Calculated properties

With harmonic transition-state theory on RPBE//rev-vdW-DF2, we obtain for surface decomposition of CH3CH* to CH2CH* + H* on the Si termination of NbSi2(10-12) a log10 of the forward rate constant in s⁻¹ (200 °C) of 7.2, a log10 of the forward rate constant in s⁻¹ (300 °C) of 8.1, a log10 of the forward rate constant in s⁻¹ (400 °C) of 8.8 and a log10 of the backward rate constant in s⁻¹ (300 °C, per site at unit coverages) of 7.6. Calculations on a wurtzite-phase AlN (0001) layer between two grounded Ta-terminated TaC (111) contacts (8 cation planes thick, rock-salt TaC strained to fit the film, abrupt single-domain model) with PBEsol with a finer k-mesh on r2SCAN+rVV10 geometries (remark: the same calculation in r2SCAN+rVV10 missed its lab check; includes any change in the interface's bonding) yield a change in the electron barrier on polarization switching (pointing away from the electrode minus toward it) of 0.78 eV. Calculations on the N(i)–H(i) complex in monoclinic hafnia in P21/c (net spin 0 μB at charge +2 and 1 μB at charge +1, in a metastable form at charge +2) with HSE06 (remark: one charge is never the lowest (negative U)) yield a mass-weighted displacement ΔQ between the charge states (+2/+1) of 5.36 amu^½ Å and a largest displacement of an atom between the charge states (+2/+1) of 0.65 Å. With HSE06 on r2SCAN geometries, we obtain for a Zn atom (bonded to 4 O; 3.16 Å from the defect) at interstitial H (charge -1; as a hydroxyl; nearest metals Zn at 2.4 Å, Zn at 2.5 Å, Ga at 2.5 Å, Zn at 2.9 Å and Zn at 3.1 Å) in amorphous InGaZnO4 generated with a cooling rate of 270 K/ps (remark: such values missed their lab check; a learned potential made the glass; metals trap two of the electrons, and in HSE06 such forms are almost never as stable as charge +1) a quadrupole coupling C_Q of ⁶⁷Zn of 13.5 MHz. With PBEsol (partly with r2SCAN force constants) + T-matrix and Boltzmann transport, we obtain for S on Si's site in diamond cubic Si in Fd-3m (charge +2, no free-carrier scattering, 1e20 defects/cm³) (remark: the same calculation in r2SCAN missed its lab check on dopants that give free carriers; from a small supercell, whose images affect the defect strongly) a mean phonon-defect scattering rate from the mass change alone (1 THz) of 0.00066 ns⁻¹, a mean phonon-defect scattering rate from the mass change alone (1.5 THz) of 0.0037 ns⁻¹, a mean phonon-defect scattering rate from the mass change alone (2 THz) of 0.014 ns⁻¹, a mean phonon-defect scattering rate from the mass change alone (3 THz) of 0.19 ns⁻¹, a mean phonon-defect scattering rate from the mass change alone (4 THz) of 1.0 ns⁻¹ and a mean phonon-defect scattering rate from the mass change alone (6 THz) of 1.0 ns⁻¹. With r2SCAN-D4//ωB97X-D3(BJ), we obtain for gaseous AuO⁻ (singlet, anion of: gold monoxide) an electronic energy of the triplet relative to the singlet of 0.29 eV. Calculations on the reaction Ru(C2H5)Cp(CO)2* → Ru(cyclo[CCHCHCHCH])(C2H5)(CO)2* + H* on Ru(0001) precovered with 7.5 H per nm² (1.59 nm² cell) with harmonic transition-state theory on rev-vdW-DF2 (remark: this method missed its lab check on clean surfaces' barriers; may be too fast, as any rise to the separated fragments isn't counted) yield a log10 of the forward rate constant in s⁻¹ (200 °C) of 12.3, a log10 of the forward rate constant in s⁻¹ (300 °C) of 12.4, a log10 of the forward rate constant in s⁻¹ (400 °C) of 12.5 and a log10 of the reaction probability per collision from the gas (300 °C, if the layer doesn't block it) of 0.0. With r2SCAN+rVV10//rev-vdW-DF2, we obtain for the reaction CF3C(O)2CC(CF3)O* → CC(CF3)O* + CF3C(O)O* on Rh(211) (remark: the same calculation in rev-vdW-DF2 missed its lab check; the slab's lower magnetic state isn't used) an activation barrier from the adsorbed reactant of 0.32 eV. Calculations on PH3/r-SnO2(110) (clean) (coverage 0.78 per nm², intact) with r2SCAN+rVV10 (remark: not checked against measurements; electrons probably enter the slab's conduction band, so it's sensitive to the cell and method; a lower structure may have been missed; depends on the slab's thickness) yield an adsorption energy (negative if bound) of -1.00 eV. With HSE06 on r2SCAN geometries, we obtain for Zn on B's site at the intrinsic stacking fault on (111) in BN (boron nitride) in F-43m (charge -1) (remark: not checked against measurements) a segregation energy (on the site nearest the fault plane, negative if bound, from the side of the polar fault on which the guest's energy is lower) of -0.284 eV. Calculations on the etch step *Re + *F → ReF(g) (the Re is an adatom, and takes F from the terrace) on Re(0001) at a terrace loading of 1.0 F/nm² (1.05 nm² cell) with RPBE//r2SCAN+rVV10 (remark: not checked against measurements; a higher saddle may lie on the way) yield an activation barrier of 0.20 eV and a reverse barrier (from the adsorbed products) of 1.54 eV. With harmonic transition-state theory on rev-vdW-DF2, we obtain for the reaction Al(CH3CH(CH2)CH3)(CH2CHCH2)* → Al(CH2CHCH2)* + CH3CH(CH2)CH3* on Al/Co-terminated CoAl(110) (remark: this method missed its lab check on barriers) a log10 of the forward rate constant in s⁻¹ (200 °C) of 1.5, a log10 of the forward rate constant in s⁻¹ (300 °C) of 3.3, a log10 of the forward rate constant in s⁻¹ (400 °C) of 4.5 and a log10 of the backward rate constant in s⁻¹ (300 °C, per site at unit coverages) of 4.3. With PBE0-D3(BJ)/SMD//B3LYP-D4, we obtain for the aqueous cleavage of the P-O bond of PO(OH)2-OSi(OH)3 (a cluster model of phosphosilicate glass) by HF (3 further explicit waters, etchant at 1 mol/L, associative path) (remark: this method missed its lab check; the change with temperature is unreliable) a log10 of the Eyring rate per bond in s⁻¹ (80 °C, 1 mol/L of etchant) of -3.9. With HSE06, we obtain for polar orthorhombic (Pca21) HfO2 with Co on 9.38% of the cation sites and compensating vacancies on 4.69% of the O sites (stress-free, one quasi-random Hf29Co3O61 cell) (remark: not checked against measurements) a lattice constant a of 5.204 Å, a lattice constant b of 5.037 Å and a lattice constant c of 5.066 Å. With r2SCAN-D4/SMD//B3LYP-D4, we obtain for the splitting of the silicon model compound SiH2(OH)-SiH2OH at the Si-Si bond by the OH⁻ anion in water (3 further explicit waters, etchant at 1 mol/L, an alternative to the lowest path found, associative path) (remark: this method missed its lab check) a Gibbs energy barrier at 25 °C (largest rise from the reactants or any minimum reached first) of 68.1 kJ/mol. Calculations on the gas-phase reaction Ru(chd)(CO)2 + SiF(OH)(OSiH3)2 → RuH(OSiF(OSiH3)2)(chd)(CO)2 (second reactant: a molecular model of a silanol beside a fluoride; surface modeled: silica; chd: 1,3-cyclohexadiene) with ωB97X-D3(BJ) yield a Hirshfeld charge on the Ru in the first reactant of 0.30 e, a H-O distance (reacting bond in the second reactant) of 0.96 Å and a H-O Mayer bond order (reacting bond in the second reactant) of 0.93. Calculations on 6-atom platinum cluster on the (100) surface of copper (lowest form found, unreacted with the surface) with PBEsol (remark: the same calculation in r2SCAN+rVV10 missed its lab check; a larger cell may hold a lower, longer shape; rests on an intact structure that is metastable against reacting with the surface) yield a binding energy per atom against isolated adatoms (positive if bound) of 0.42 eV, an energy to detach one atom as an isolated adatom of 0.51 eV, an energy per atom relative to the bulk metal of 0.40 eV, an energy to split into adsorbed clusters of 4 and 2 atoms of 0.95 eV and an energy to split into adsorbed clusters of 3 and 3 atoms of 0.41 eV. Calculations on the isolated neutral Si–Re diatomic system (lowest electronic state found, relative to the separate atoms) with scalar-relativistic CCSD(T) (remark: not checked against measurements; lacks spin-orbit coupling, which matters here) yield an interaction energy (0.9 Å apart) of 188.0 eV, an interaction energy (1 Å apart) of 118.2 eV, an interaction energy (1.1 Å apart) of 74.92 eV, an interaction energy (1.3 Å apart) of 30.77 eV, an interaction energy (1.5 Å apart) of 11.05 eV and an interaction energy (1.6 Å apart) of 5.675 eV. Calculations on the first transition state in the aqueous cleavage of the Si-Si bond of Si(SiH3)F2-SiH3 (a cluster model of silicon) by HF (3 further explicit waters, etchant at 1 mol/L, associative path; at this point: Si-F forms and H transfer) with B3LYP-D4/C-PCM yield a Si-Si distance (bond to the leaving group) of 2.347 Å, a magnitude of the imaginary frequency of 95 cm-1, a Si-F distance (forming bond) of 2.498 Å and an angle between the forming bond and the bond to the leaving group of 74 degrees. In experiments on SmScO3 (Pnma), the band gap is 5.55 eV (film, ellipsometry). With HSE06 on r2SCAN+rVV10 geometries, we obtain for orthorhombic perovskite samarium scandate (remark: 4f levels left out) a computed band gap of 6.25 eV. With r2SCAN+rVV10, we obtain for the reaction SiH3Cl(g) → SiH3* + Cl* (dissociative adsorption; SiH3 goes to the Ge atom and Cl to the Si atom) at neighbouring atoms of two dimers in one row (bare Si and bare Ge) on otherwise H-covered Si(001)-2×1 (2.36 nm² cell) a Si-Ge distance at the transition state (a bond that the reaction forms) of 2.93 Å, a Cl-Si distance at the transition state (a bond that the reaction forms) of 2.31 Å, a Si-Cl distance at the transition state (a bond that the reaction breaks) of 2.28 Å and a lower bound on the transition state's imaginary frequency of 191 cm-1. With rev-vdW-DF2, we obtain for Mo(CH3NCH2)(N(CH3)2)3 adsorbed on Mo(111) (remark: some starts fell apart, so it may be short-lived) a shortest bond from adsorbate Mo to surface Mo of 2.84 Å, a shortest bond from adsorbate C to surface Mo of 2.23 Å, a shortest bond from adsorbate H to surface Mo of 2.14 Å, a shortest bond from adsorbate N to surface Mo of 2.08 Å, a longest Mo-N bond length within the adsorbate of 2.35 Å and a longest C-N bond length within the adsorbate of 1.48 Å. With r2SCAN+rVV10, we obtain for polar orthorhombic (Pca21) HfO2 with Ba on 3.12% of the cation sites and compensating vacancies on 1.56% of the O sites ((001) film at +2% biaxial strain, one quasi-random Hf31BaO63 cell, uniform polarization reversal through the tetragonal structure) (remark: the tetragonal structure is no minimum here, so the path may pass by others) a mean travel of the anions relative to the cations of 0.484 Å and an effective charge of an anion over its travel of -1.86 e. With PBEsol ΔSCF on HSE06 geometries, we obtain for an Al atom (bonded to 1 H at 1.76 Å and 4 N at 1.93 to 2.00 Å; bonded to the added H; 0.9 Å into the Al0.25Ga0.75N from the interface at the N face (000-1) of GaN) at interstitial H (charge -1; 0.3 Å into the Al0.25Ga0.75N from the interface at the N face (000-1) of GaN) in a stack of pseudomorphic Al0.25Ga0.75N on GaN(0001) (remark: atoms' shifts narrowly missed their lab check; one small model of the interface; the alloy is an ordered stand-in; the frozen core made Al's shifts 12% off in test molecules) a core-level Al 2p binding-energy shift (relative to the same atom without the defect) of -0.62 eV, an initial-state part of the Al 2p shift (relative to the same atom without the defect) of -0.53 eV and a final-state (screening) part of the Al 2p shift (relative to the same atom without the defect) of -0.09 eV.